C6H7NO5 (P-1): theory against experiment

Volume
- calculated, r2SCAN+rVV10: 8.67 Å³/atom
- experiment: 9.39 Å³/atom (273 K, diffraction)